Calculated properties

[revTPSS] AlCe3 (space group P63/mmc): V/N = 24.7 Å³ per atom; vs expt.: volume = 29.27 Å³/atom (diffraction)
[PBE] AlNb4C3 MAX phase: unit-cell parameter a = 3.148 angstrom, unit-cell edge length c = 24.308 angstrom; vs expt.: a = 3.13, c = 24.121 Å (powder, X-ray diffraction)
[HSE06, corrected for spin-orbit coupling] AgPdI3O9 (space group P-1) (remark: it relaxed far from the starting structure): computed Eg^dir = 3.44 eV
[r2SCAN with spin-orbit coupling, by independent particles and with the shift to HSE06's gap, at long wavelengths] B1 sodium iodide, at the r2SCAN+rVV10 geometry: refr. index = 1.85, linear birefringence = 0.000; vs expt.: refractive index = 1.77 (single crystal, at 589.3 nm)